Au2CuSn (Fm-3m, #225) by DFT (PBEsol) (remark: without LO-TO splitting) -> highest phonon wavenumber at q = 0 (without LO–TO splitting) 128 cm^-1
C2N2Se (Cmce, #64) by r2SCAN+D4 -> cell volume per atom 20.6 A^3/atom; vs lab value: C2N2Se (Pbca): volume 18.94 Å³/atom (200 K, diffraction)
MoPtSe3Te (Cm, #8) by PBEsol+DMFT -> largest lasting magnetic moment of any d shell in the paramagnetic regime 0.359 Bohr magnetons, largest unscreened (instantaneous) d-shell local moment 1.836 Bohr magnetons, mass enhancement factor 1.166
orthorhombic PdSn, -0.75% axial strain in the [100] direction by PET-MAD-S 1.6 (machine-learned potential) -> cell volume per atom 19.6 A^3/atom; vs lab value: unstrained PdSn (Pnma): volume 18.74 Å³/atom (diffraction)